DFT results

## stishovite (SiO2) in P42/mnm
non-SCC DFTB (tight binding) results
ΔE relative to I-4m2: 154.4 meV/atom

## Hf2ZrSiO8 in Amm2
LDA results
calculated band-gap energy: 3.50 eV

## BaTe2 in I4/mcm, +2% biaxial strain in the (001) plane, other dimensions held
PET-OMAD-S (machine-learned potential) results
energy relative to the unstrained structure: 6.801 meV/atom
mean in-plane stress (negative in compression): 1.383 GPa

## AlNbC2 in R-3m
MACE-MPA-0 (machine-learned potential) results
K0: 249 GPa

## Zr2WMoS8 in P3m1, at 3 GPa
PBE+D3(BJ) results
remark: doubtful
D(E) averaged from about 0.4 eV below to about 0.4 eV above EF: 0.164 states/eV per atom

## Ti4CdAlC2 in P-6m2, +1.6% biaxial strain in the (10-10) plane
PBEsol results
D(E) averaged from about 0.2 eV below to about 0.2 eV above EF: 0.531 states/eV per atom
energy relative to the unstrained structure: 6.138 meV/atom
mean in-plane stress (negative in compression): 4.413 GPa

## ordered Zn0.5Cd0.5Te in I-42d
HSE06@PBE results
calculated band-gap energy: 1.75 eV

## Pb2SSe in P-4m2
LDA results
remark: doubtful: the gap is so narrow that the bands may be inverted
effective mass of electrons: 0.43 m_0

## MgSnAs2 in R3m, +1.5% uniaxial strain along [11-20]
PBEsol results
average transverse strain: -0.521 %

## W3HfO8 in P2/m
PET-OMAD-S (machine-learned potential) results
lowest zone-center optical phonon frequency (negative if imaginary): 77.84 cm⁻¹

## CoPt2RuSi4 in Pm
r2SCAN results
crystal density: 9.963 g/cm³
mean nearest-neighbour distance: 2.348 Å
length of lattice vector a: 5.429 Å
lattice parameter b: 3.318 Å
length of lattice vector c: 6.130 Å
conventional unit cell angle β: 90.58 deg

## ordered Hf0.5Zr0.5S2 in P3m1
LDA (VWN) results
effective mass of electrons: 0.67 m_0

## Te2SeO9 in P-3m1, at 16 GPa
PBE results
remark: doubtful
D(E) averaged from about 0.4 eV below to about 0.4 eV above EF: 0.230 states/eV per atom

## ZnS in P63mc, at 12 GPa
TPSS results
calculated Eg (direct): 2.934 eV
experiment: ZnS (4H, P63mc) at ambient pressure: band gap 3.85 eV

## RbCs3BrICl2 in P4/mmm
PET-OMat-S (machine-learned potential) results
remark: without LO-TO splitting
highest optical phonon frequency at Γ: 92 cm⁻¹

## InY2AlN4 in P3m1
PW91 results
formation enthalpy: -1.17 eV/atom

## SiSn in F-43m
r2SCAN results
remark: doubtful
effective mass of electrons: 0.14 m_0

## cubic InAs in F-43m, -4.5% biaxial strain in the (001) plane, other dimensions held
PBEsol results
remark: without LO-TO splitting
highest optical phonon frequency at Γ: 238 cm⁻¹
experiment: unstrained InAs (zinc blende, F-43m): highest zone-centre phonon 217.3 cm⁻¹ (300 K, Raman)

## FeCoNi in I4mm, +2% biaxial strain in the (100) plane, other dimensions held
SevenNet-0 (machine-learned potential) results
energy relative to the unstrained structure: 4.745 meV/atom
mean in-plane stress (negative in compression): 3.608 GPa

## PdCd2Zn in Pmm2
PBE results
D(E) averaged from about 0.2 eV below to about 0.2 eV above EF: 0.309 states/eV per atom
average vF: 9.598 10⁵ m/s

## TiO2, ultrathin sheet
PBE results
remark: doubtful
mean nearest-neighbour distance: 1.818 Å
thickness t measured between outermost atomic centres: 3.847 Å
length of lattice vector a: 5.664 Å
lattice parameter b: 6.256 Å

## vacancy-ordered double perovskite Rb2SnBr6 in Fm-3m, -2.25% biaxial strain in the (001) plane
r2SCAN results
mean atomic volume: 33.7 A^3/atom

## ordered AlAs0.2Sb0.8 in R3m, -2% biaxial strain in the (0001) plane
PBEsol results
out-of-plane strain ε⊥ for the (0001) orientation: 1.166 %

## Bi4SSe2Te3, ultrathin sheet
WC results
remark: doubtful
EA: 4.79 eV